DFT results

In2BaSe2 in R-3m was studied in DFT-HSE06, where its calculated minimum vertical gap between the valence and conduction bands equals 1.42 eV and its calculated band gap with SOC equals 1.19 eV.
ScAuO2 in R-3m was studied in DFT-HSE06, where its calculated minimum vertical gap between the valence and conduction bands equals 2.95 eV.
Within DFT-HSE06, marcasite-type RuSb2 in Pnnm is found to have a calculated minimum vertical gap between the valence and conduction bands of 0.90 eV. In experiments on RuSb2 (Pnnm), the smallest direct gap is 0.79 eV (orthorhombic marcasite-type, single crystal, along c, infrared reflectivity).
Within DFT-HSE06, Ga3O4 in C2/m is found to have a calculated minimum vertical gap between the valence and conduction bands of 4.02 eV.
AlPtTa in F-43m was studied in DFT-HSE06, where its calculated minimum vertical gap between the valence and conduction bands equals 1.20 eV, its theoretical density equals 12.25 g cm⁻³ and its decomposition energy ΔEd (compound minus competing phases) equals 33 meV/atom.
Within DFT-HSE06, VCaKO4 in P21/c is found to have a calculated minimum vertical gap between the valence and conduction bands of 5.76 eV, a theoretical density of 2.34 g cm⁻³ and a decomposition energy ΔEd (compound minus competing phases) of 24 meV/atom.
InAlO3 in P63/mmc was studied in DFT-HSE06, where its calculated minimum vertical gap between the valence and conduction bands equals 4.44 eV.
alpha-GeTe in R3m was studied in DFT-HSE06, where its calculated minimum vertical gap between the valence and conduction bands equals 1.06 eV and its theoretical density equals 6.00 g cm⁻³. In experiments on it, the density is 6.2 g/cm³.